Ni2AgZn (space group P4/mmm), under an applied pressure of 6 GPa
functional: SOGGA
lowest zone-centre optic mode frequency (negative when imaginary): 149.6 cm⁻¹

Zn2SnSiN4 (space group I-4)
functional: r2SCAN+D3(BJ)
ε(0): 10

HfFe5 (space group F-43m), uniaxial strain ∥ [110]: +2.4%
functional: hybrid DFT (HSE06)
net magnetization: 2.0 μB/atom

CsMgAuS2 (space group Cmme)
functional: DFT (r2SCAN)
ε(0): 9

MgZn3O4 (space group P-4m2), +2% isotropic strain within the (001) plane
functional: DFT (PBEsol)
mean atomic volume: 12 A^3/atom

B5N2P2As (space group Cm)
functional: rev-vdW-DF2
remark: doubtful: the gap is so narrow that the bands may be inverted
me*: 0.35 m_e

CdAu2Zn (space group P4/mmm)
functional: DFT (PBEsol)
mean atomic volume: 17 A^3/atom

HfZr2Ru3 (space group P4/mmm)
functional: DFT (PBEsol)
lowest zone-centre optic mode frequency (negative when imaginary): 79.53 cm⁻¹
phonon-induced electrical resistivity parallel to the basal plane at room temperature: 6.271 micro-ohm cm
phonon-induced electrical resistivity in the c direction at room temperature: 6.888 micro-ohm cm
electron-phonon coupling strength λ: 0.162
mean free path le of conduction electrons at room temperature: 34.53 nm

RbMgAsBr6 (space group P312)
functional: hybrid DFT (HSE06)
theoretical bandgap energy: 3.9 eV

delafossite CuAlO2 (space group R-3m), +1% uniaxial strain along [0001]
functional: DFT (PBEsol)
remark: without LO-TO splitting
maximum zone-center phonon frequency (no LO-TO splitting): 737 cm⁻¹
expt.: unstrained CuAlO2 (delafossite 3R, R-3m): highest zone-centre phonon = 773 cm⁻¹ (powder, 300 K, Raman spectroscopy)

LaCoPoO6 (space group P312)
functional: PBEsol+U
remark: doubtful
hole eff. mass (directional harmonic avg.): 4.352 m_e

Ru4NiPt3P4 (space group P-43m)
functional: DFT (LDA)
remark: doubtful
D(E) averaged from about 0.4 eV below to about 0.4 eV above EF: 0.524 states/eV per atom

cubic trisodium antimonide, (001)-plane biaxial strain: +2.25%, cell clamped out of plane
functional: N12-SX
theoretical direct band gap: 0.710 eV
expt.: Na3Sb (hexagonal, P63/mmc): band gap = 1.1 eV (n-type photocathode)

WTiSi4 (space group P4/nmm)
functional: DFT (LDA)
D(E) averaged from about 0.4 eV below to about 0.4 eV above EF: 0.391 states/eV per atom

ScInN2 (space group R-3m), +1.5% isotropic strain within the (0001) plane
functional: WC
theoretical bandgap energy: 1.1 eV

BeCdGe2P4 (space group I-4)
functional: DFT (PBEsol)
hole eff. mass (directional harmonic avg.): 0.223 m_e
Voigt–Reuss–Hill shear modulus: 48.10 GPa
Hill Young's modulus EH: 120.4 GPa
elastic stiffness coefficient c11: 124.9 GPa
elastic stiffness coefficient c12: 57.67 GPa

elpasolite-type Cs2NaAlF6, -1% isotropic strain within the (001) plane
functional: hybrid DFT (HSE06)
lowest zone-centre optic mode frequency (negative when imaginary): 80.50 cm⁻¹

BaNi3Cu2 (space group P6/mmm)
functional: hybrid DFT (HSE06)
remark: without LO-TO splitting
maximum zone-center phonon frequency (no LO-TO splitting): 257 cm⁻¹

Ag2MnSiS3Se (space group Cm)
functional: DFT (r2SCAN)
me*: 0.67 m_e

KTlS3 (space group Cmc2_1), +1.12% shear deformation between [001] and [010]
functional: DFT (LDA)
strain energy Es: 0.112 meV atom⁻¹
shear stress τ: 0.134 GPa

Zr2CuZn6 (space group P6/mmm)
functional: DFT (r2SCAN)
mean atomic volume: 16 A^3/atom

ferroelectric LiTaO3 (space group R3c), +0.8% biaxial strain in the (10-10) plane
functional: DFT (r2SCAN)
mean atomic volume: 11 A^3/atom
expt.: unstrained LiTaO3 (R3c): volume = 10.57 Å³/atom (293 K, diffraction)

Ga5P3As2 (space group R3m)
functional: DFT (r2SCAN)
hole eff. mass (directional harmonic avg.): 0.190 m_e

BeMg4S4Te (space group R3m)
functional: HSEsol
mean atomic volume: 22 A^3/atom